{"compound": "Ca2CrSbO6", "space_group": "C2/m", "method": "DFT-r2SCAN", "remark": "without LO-TO splitting", "top optical phonon [cm⁻¹]": 776}
{"compound": "Sc4AsP2Te", "space_group": "Cmmm", "method": "DFT-HSE06", "remark": "without LO-TO splitting", "top optical phonon [cm⁻¹]": 306}
{"compound": "BNbO4", "space_group": "F-43m", "system": "+2% (001) biaxial strain", "method": "DFT-r2SCAN", "remark": "without LO-TO splitting", "top optical phonon [cm⁻¹]": 1115}
{"compound": "Co2PtNi", "space_group": "I4/mmm", "system": "-2% (100) biaxial strain", "method": "DFT-r2SCAN", "remark": "without LO-TO splitting", "top optical phonon [cm⁻¹]": 259}
{"compound": "CdSiPBi", "space_group": "I2_12_12_1", "method": "BEEF-vdW", "remark": "without LO-TO splitting", "top optical phonon [cm⁻¹]": 393}
{"compound": "zinc molybdate (ZnMoO4)", "space_group": "P2_1/c", "experiment": "ZnMoO4 (P2/c): highest zone-centre phonon 878 cm⁻¹ (powder, FT-Raman)", "method": "DFT-r2SCAN", "remark": "without LO-TO splitting", "top optical phonon [cm⁻¹]": 1008}
{"compound": "LaCoO3", "space_group": "Imma", "system": "on the lattice of LaAlO3", "experiment": "unstrained LaCoO3 (R-3c): highest zone-centre phonon 677 cm⁻¹ (Raman)", "method": "PET-OMat-S (machine-learned potential)", "remark": "without LO-TO splitting", "top optical phonon [cm⁻¹]": 543}
{"compound": "TaW3Mo4", "space_group": "Pmmm", "method": "DFT-PBEsol", "remark": "without LO-TO splitting", "top optical phonon [cm⁻¹]": 268}
{"compound": "Rb2Li2ThO4", "space_group": "C2/m", "system": "+2.25% biaxial strain parallel to (010), zero out-of-plane strain", "method": "r2SCAN+D3(BJ)-ATM", "remark": "without LO-TO splitting", "top optical phonon [cm⁻¹]": 559}
{"compound": "KIF6", "space_group": "R-3", "method": "PET-MAD-S 1.6 (machine-learned potential)", "remark": "without LO-TO splitting", "top optical phonon [cm⁻¹]": 572}
{"compound": "Ti2PdCu", "space_group": "P4/mmm", "system": "in the Sc2PdCu lattice", "method": "DFT-HSE06", "remark": "doubtful; without LO-TO splitting", "top optical phonon [cm⁻¹]": 190}
{"compound": "ZnCdSn2P3As", "space_group": "P1", "system": "+2% (001) biaxial strain", "method": "DFT-r2SCAN", "remark": "without LO-TO splitting", "top optical phonon [cm⁻¹]": 336}
{"compound": "Hg4CdSeTe4", "space_group": "R3m", "system": "[11-20], [0001] shear strain component = +1.2%", "method": "DFT-PBEsol", "remark": "without LO-TO splitting", "top optical phonon [cm⁻¹]": 160}
{"compound": "MgZr2Rh", "space_group": "P4mm", "system": "at 6 GPa", "method": "DFT-r2SCAN", "remark": "without LO-TO splitting", "top optical phonon [cm⁻¹]": 311}
{"compound": "Ti2As", "space_group": "P4/nmm", "method": "DFT-HSE06", "remark": "without LO-TO splitting", "top optical phonon [cm⁻¹]": 406}
{"compound": "Cu3Ag", "space_group": "I4/mmm", "method": "DFT-HSE06", "remark": "without LO-TO splitting", "top optical phonon [cm⁻¹]": 206}